Simulation summary

When the Na-Ag-Bi compound NaAg4Bi2 in R-3m (on the lattice of NaAg4Sb2) is calculated with r2SCAN+rVV10, the density of states within about 0.2 eV of the Fermi level is 0.268 states/eV per atom. We ran MACE-MPA-0+D3(BJ) (machine-learned potential) on WMoS3Se in P3m1 (+1.5% biaxial strain in the (0001) plane) and found that its volume is 18.8 Å³/atom. We ran DFT-PBEsol on SnSi3C2Ge2 in Pmm2 and found that its density of states within about 0.2 eV of the Fermi level is 0.228 states/eV per atom. We ran DFT-PBE on Mn2Pt3Ni3 in Pmmm and found that its theoretical band gap is 0.00 eV. We ran RPBE on rhombohedral BaTiO3 (+2% biaxial strain in the (0001) plane) and found that its theoretical smallest direct gap is 2.921 eV. Experiment gives unstrained BaTiO3 (tetragonal, P4mm) a smallest direct gap of 3.13 eV (single crystal, 298 K, from k^2 extrapolation, optical absorption edge). We ran DFT-PBEsol on Sc2InAl2N5 (scandium indium aluminum nitride) in I4/mmm (-1% uniaxial strain along [001]) and found that its theoretical smallest direct gap is 0.710 eV. We ran r2SCAN+rVV10 on VN in Fm-3m and found that its volume is 8.6 Å³/atom. As measured, it has a volume of 8.77 Å³/atom (diffraction). We ran GW (G0W0 from PBE) on SnSiC2 in P-6m2 and found that its theoretical smallest direct gap is 1.035 eV.